First-principles data

Calculations on a neutral O interstitial in AlB4N5 (I-4) (30-atom cell, from the pure elements) with rSCAN (remark: doubtful: it includes the strain energy of another functional's geometry) yield a defect formation energy of 3.53 eV.
As measured, H4PdRb2 (P42/mnm) has a volume of 20.60 Å³/atom (diffraction). Calculations on tetragonal H4PdRb2 (P42/mnm) with HSE yield a cell volume per atom of 21.5 Å3/atom.
Calculations on monoclinic C4Ta3W (C2/m) with r²SCAN yield a cell length a of 5.436 Å, a b-axis lattice constant of 3.139 Å, a lattice parameter c of 10.39 Å, a density of 14.73 g/cc, a mean nearest-neighbour (NN) spacing of 2.211 Å and a Ta–neighbour distance averaged over the 6 closest atoms of 2.225 Å.
With GGA-PBEsol, we obtain for a (100)-oriented tetragonal InIr2U2 surface (P4/mbm) (3.8 Å film) an E_vac − E_F of 3.30 eV.
With r²SCAN, we obtain for rhombohedral AlAs4Ga4Sb (R3m) a cell length a of 4.077 Å and a lattice parameter c of 49.93 Å.
With r²SCAN+rVV10, we obtain for monoclinic Ge2SSe (P21/c) a directional harmonic mean hole mass ⟨1/m_h*⟩⁻¹ of 1.083 m_e.
Calculations on a neutral copper vacancy (V_{Cu}) (site 3 of 3) in tetragonal Cu3IrMg4 (P4/mmm) (32-atom cell, from the pure elements) with r²SCAN yield a defect formation energy of 0.27 eV.
Calculations on a (110)-oriented cubic AlMgNbRu surface (F-43m) (13.3 Å film) with HISS (remark: doubtful) yield an E_vac − E_F of 4.34 eV.
With HSE, we obtain for substitutional sodium on the lithium site (Na_{Li}) (6-fold site) in rhombohedral CoF6Li2Mg (R3) (1 in 8) a computed widest band gap in the vicinity of the Fermi level of 5.205 eV, a computed gap between the highest occupied and lowest unoccupied levels of 5.205 eV, a net μ_spin per cell of 12 μB and a maximum site-projected spin moment of 2.732 μB.
With DFT-LDA, we obtain for Hg substituting for Al in Au7Al3 (P63mc) (1 in 12) (remark: doubtful: it includes the strain energy of another functional's geometry) an energy of substitution of 0.90 eV.
With HSE, we obtain for substitutional beryllium on the aluminum site (Be_{Al}) in tetragonal AlAs2Ga3P2 (P-4m2) (1 in 4) a computed widest band gap in the vicinity of the Fermi level of 2.012 eV and a computed gap between the highest occupied and lowest unoccupied levels of 0.000 eV.
Calculations on the (110) surface of Sc4AuGa3 (P4/mmm) (7.1 Å film) with GGA-PBEsol (remark: doubtful) yield a DOS near E_F (about ±0.2 eV) of 0.991 states/eV per atom.